We ran HSE on Au4Ge in I4/m, no. 87 and found that its C33 is 137.7 GPa, its C44 is 27.25 GPa, its Poisson's ratio (Voigt–Reuss–Hill average) is 0.427, its aggregate compressional wave velocity V_P is 3.083 km/s, its speed of sound (shear waves, polycrystal) is 1.100 km/s and its θ_D from elastic constants is 142.9 K.
We ran SevenNet-0 (machine-learned potential) on La3LuSc2O9 in P3m1, no. 156 (-3% equibiaxial strain in (0001), other strain components zero) and found that its strain energy is 27.66 meV atom⁻¹ and its mean in-plane stress (negative in compression) is -11.16 GPa.
We ran r²SCAN on K4CuP2 in R-3m, no. 166 and found that its ρ_calc is 2.013 g/cc, its mean nearest-neighbour distance is 2.822 Å, its cell length a is 5.541 Å, its c-axis length is 26.23 Å and its mean bond length between the Cu site and its 2 nearest neighbours is 2.149 Å.
When C14H12Cl6Si2 in P-1, no. 2 ((001)-plane biaxial strain: +0.5%) is calculated with HSE06+D3 (remark: doubtful), the electron effective mass is 2.39 m0.
We ran GGA-PBEsol on AlNbO4 in P2_12_12, no. 18 ((100)-plane biaxial strain: +1%) and found that its longest Al–neighbour distance in the first coordination sphere is 1.995 Å and its lattice strain Δd/d_0 of the (100) planes is -1.035 %.
We ran r²SCAN on K2TaAlO6 in Fm-3m, no. 225 and found that its atomic volume is 12 Å3/atom.
We ran GGA-PBEsol on Nb3WMo3 in Fmm2, no. 42 (uniaxially strained by -0.75% along [010]) and found that its atomic volume is 16 Å3/atom.
When Ag2Zn3In3 in R32, no. 155 is calculated with DFT-LDA, the ΔH_f is 0.1 eV/atom.
In experiments on Ba2CdS3 (Pnma), the volume is 27.77 Å³/atom (diffraction). When Ba2CdS3 in Pnma, no. 62 is calculated with GGA-PBEsol, the atomic volume is 27 Å3/atom.
When Hg3SSe2 in P3m1 (+2% uniaxial strain along [0001], other dimensions held) is calculated with CAM-B3LYP, the calculated band gap is 2.2 eV.
We ran GGA-PBEsol on Pb2Zn3HgTe6 in C2/m, no. 12 and found that its ΔH_f is -0.2 eV/atom.
Experimentally, HgS (zinc blende, F-43m) has an electron mass of 0.05 m_e. When α-HgS is calculated with rev-vdW-DF2, the electron effective mass is 0.76 m0.
We ran GGA-PBEsol on Sn4O5 in C2/m, no. 12 and found that its ΔH_f is -1.2 eV/atom.
We ran GGA-PBEsol on WO3 in P-421m (+1.5% biaxial strain in the (110) plane, other dimensions held) and found that its strain energy is 6.595 meV atom⁻¹ and its mean in-plane stress (negative in compression) is 5.173 GPa.
In experiments on C9H9NO2 (P-1), the volume is 9.22 Å³/atom (150 K, diffraction). When C9H9NO2 in P-1, no. 2 is calculated with HSE06+D3, the atomic volume is 9 Å3/atom.
When TiSn2Pt2S10 in P3m1, no. 156 (keeping the TiSn2Pt2Se10 lattice) is calculated with r2SCAN+rVV10, the calculated band gap is 0.2 eV.